Y3AlN4 (P-43m) was studied in PET-MAD-S 1.6 (machine-learned potential), where its volume equals 16 Å³/atom.

Within LAK, CoNi2GeSi2 (Pm, no. 6) is found to have a volume of 12 Å³/atom.

yttrium scandium gallium nitride (YSc2GaN4) (R3m, no. 160) was studied in GGA-PBE, where its volume equals 12 Å³/atom.

Within GGA-PBE, ordered Ta0.5Nb0.5As0.25P0.75 (C2, no. 5) (under uniaxial strain of -2% in the [100] direction) is found to have a volume of 16 Å³/atom.

Within MACE-MPA-0 (machine-learned potential), intermetallic Fe2CoPdNi4 (C2/m, no. 12) (under uniaxial strain of +0.75% in the [010] direction) is found to have a volume of 12 Å³/atom.

Within r2SCAN+rVV10, Li2CaGeO4 (I-42m) (-1.5% biaxial strain in the (001) plane) is found to have a volume of 11 Å³/atom. When unstrained Li2CaGeO4 (I-42m) is measured, the volume is 10.89 Å³/atom (diffraction).

Within MACE-MPA-0 (machine-learned potential), tantalum vanadium oxide (TaVO5) (Pm, no. 6) is found to have a volume of 13 Å³/atom. As measured, TaVO5 (Pnma) has a volume of 16.19 Å³/atom (diffraction).

Within GGA-PBE, mullite-type Bi2Al4O9 (-2% isotropic strain within the (001) plane) is found to have a volume of 12 Å³/atom. Experimentally, unstrained Bi2Al4O9 (Pbam) has a volume of 11.90 Å³/atom (diffraction).

Within GGA-PBEsol, ordered Sc0.75In0.25N (R-3m, no. 166) (under uniaxial strain of +1.6% in the [0001] direction) is found to have a volume of 12 Å³/atom.

antifluorite Rb2Se (Fm-3m, no. 225) (+2.4% isotropic strain within the (110) plane) was studied in r2SCAN+D3(BJ)-ATM, where its volume equals 44 Å³/atom. Experimentally, unstrained Rb2Se (Fm-3m) has a volume of 42.97 Å³/atom (diffraction).

Within PET-OMat-S (machine-learned potential), scandium silicide (Sc5Si3) (P63/mcm, no. 193) is found to have a volume of 20 Å³/atom.

Within SevenNet-0 (machine-learned potential), tantalum aluminum carbide (Ta3Al3C5) (P63/mmc, no. 194) is found to have a volume of 11 Å³/atom.

L11 PtCo (R-3m, no. 166) was studied in revTPSS (remark: not the ground state), where its volume equals 13 Å³/atom. As measured, PtCo (P4/mmm) has a volume of 13.34 Å³/atom (diffraction).

titanium zinc tin nitride (Ti4ZnSnN2) (P-6m2, no. 187) (+0.5% isotropic strain within the (0001) plane) was studied in PET-OMAD-S (machine-learned potential), where its volume equals 13 Å³/atom.

CdHgAsCl (P3m1, no. 156) (under an applied pressure of 0.5 GPa) was studied in revPBE+D3(BJ), where its volume equals 30 Å³/atom.

InGa2SbBi2 (P3m1, no. 156) (+1.5% isotropic strain within the (0001) plane) was studied in vdW-DF-cx, where its volume equals 34 Å³/atom.

Within GGA-PBE, Fe2AuNi (P2/m) is found to have a volume of 13 Å³/atom.

Within PBE+D3(BJ), magnesium tin oxide (MgSn5O6) (P4mm, no. 99) (-1.2% isotropic strain within the (001) plane) is found to have a volume of 17 Å³/atom.

Within GGA-PBEsol, ordered Cd0.5Zn0.5O (P3m1, no. 156) (+1.5% isotropic strain within the (0001) plane) is found to have a volume of 14 Å³/atom.

ε-FeSi (P213) (-3% uniaxial strain along [001]) was studied in GGA-PBE, where its volume equals 11 Å³/atom.

Within PET-MAD-S 1.6 (machine-learned potential), HgSnSeTe (Ima2, no. 46) (under an applied pressure of 1.5 GPa) is found to have a volume of 28 Å³/atom.

ordered HgS0.5Se0.5 (Cm, no. 8) (+2.4% isotropic strain within the (010) plane) was studied in LDA, where its volume equals 27 Å³/atom.

AlB7P8 (Pmm2, no. 25) was studied in PBE+D3(BJ), where its volume equals 16 Å³/atom.

ordered Ge0.25Si0.75C (Pmm2, no. 25) was studied in LDA, where its volume equals 11 Å³/atom.

Within GGA-PBEsol, indium telluride (In2Te5) (I4/m, no. 87) is found to have a volume of 33 Å³/atom. In experiments on In2Te5 (C2/c), the volume is 35.19 Å³/atom (diffraction).

Within rigid-ion Morse (force field), TiSi2O6 (C222, no. 21) (ordered, space group P2, 33% unlike pairs) is found to have a volume of 15 Å³/atom.

Within GGA-PBEsol, ScPb2TaO6 (Pmm2) (Pmm2 order with 67% unlike pairs) is found to have a volume of 14 Å³/atom.

Within MACE-MPA-0 (machine-learned potential), barium silicide (BaSi2) (P6/mmm, no. 191) (under uniaxial strain of +1% in the [1-100] direction) is found to have a volume of 26 Å³/atom. When unstrained BaSi2 (P6/mmm) is measured, the volume is 26.87 Å³/atom (diffraction).

Within GGA-PBE, ordered Ge0.25Si0.75O2 (Cmmm, no. 65) (under uniaxial strain of -2.25% in the [010] direction) is found to have a volume of 8 Å³/atom.

Lu (P63/mmc) was studied in optB88-vdW, where its volume equals 28 Å³/atom. Measurements on it find a volume of 29.69 Å³/atom (diffraction).

BAl3As4 (Amm2, no. 38) was studied in GGA-PBEsol, where its volume equals 21 Å³/atom.

M'-YTaO4 (P2/c) was studied in GGA-PBE, where its volume equals 13 Å³/atom. In the lab, YTaO4 (P2/c) shows a volume of 12.21 Å³/atom (diffraction).